Task: estimate the r2SCAN+rVV10 result for scandium monosulphide (ScS) (space group P6_3/mmc, no. 194).
Answer: mass per unit volume 3.58 g cm⁻³, cohesive energy 5.75 eV/atom and electronic DOS g(EF) 0.538 per eV per atom
In the lab, ScS (Fm-3m) shows a density of 3.59 g/cm³ (pycnometry).

Q: What does r2SCAN give for Ba2BiO2(PO4) (space group Cmc2_1, no. 36)?
A: The mass per unit volume is 5.58 g cm⁻³, the decomposition energy (negative if stable) is 52 meV atom⁻¹ and the cohesive energy is 5.32 eV/atom.

Task: estimate the r2SCAN+rVV10 result for methane (CH4) (space group I-42m, no. 121).
Answer: V/N 8.7 Å³ per atom

Task: estimate the r2SCAN result for silicon(IV) sulfide (SiS2) (space group I-42d, no. 122).
Answer: V/N 44.5 Å³ per atom
Measurements on SiS2 (Ibam) find a volume of 24.65 Å³/atom (diffraction).

Q: What does r2SCAN+rVV10 give for the (001) face of CsRbPtGe2 (space group P-1, no. 2)?
A: The surface energy γ is 0.35 J/m².

Task: estimate the py-sc-fermi, on r2SCAN's energies with HSE06's band edges result for CaSnGeO5 (space group C2/c, no. 15) (put: donor, on: anion, density: saturated, kelvin: 300, level: hse06-edges).
Answer: common logarithm of the number of conduction electrons per cubic centimetre at 300 K 6.8, base-10 logarithm of the donor concentration in solid solution (atoms/cm³) 15.0 and EC − EF at 300 K 0.71 eV

Q: What does r2SCAN give for V10Re3Fe3Sb2 (space group Pmm2)?
A: The largest site-resolved magnetic moment is 2.57 μB, the magnetization is 0.19 T and the magnitude of the spin polarization at the Fermi level is 15 %.

Q: What does r2SCAN+rVV10 give for TiMoTe2S2 (space group R-3m, no. 166)?
A: The computed band gap Eg is 0.00 eV.

Task: estimate the PBEsol result for the (201) face of Y4Hf6Ga2N5 (space group C2/m, no. 12).
Answer: surface energy γ 1.75 J/m²

Q: What does r2SCAN+rVV10 give for Sn2Te5 (space group C2/m)?
A: The mass per unit volume is 5.93 g cm⁻³, the decomposition energy (negative if stable) is 74 meV atom⁻¹ and the cohesive energy is 2.87 eV/atom.

Q: What does the study of a defect (r2SCAN+rVV10, against HSE06's band edges) give for N-site C in Cs2(N3)I (space group P4/mbm, no. 127)?
A: The mid-gap defect formation energy in the most favourable chemical-potential limit is 1.61 eV.

Task: estimate the r2SCAN result for K3Zr8O8N4 (space group P-3m1, no. 164).
Answer: net magnetization 0.00 μB/atom